First-principles data

At the DFT-r2SCAN level, Mn₂NZn in Cmcm, #63 shows an average volume per atom of 12 Å3/atom. At the DFT-r2SCAN level, Cu₃Th in Cmcm, #63 shows an average volume per atom of 17 Å3/atom. At the DFT-r2SCAN level, CaAgAs in Pnma shows an average volume per atom of 22 Å3/atom. As measured, CaAgAs (P-62m) has a volume of 21.32 Å³/atom (diffraction). At the DFT-HSE06 level, NaV3O7 in Pmmn shows an average volume per atom of 13 Å3/atom.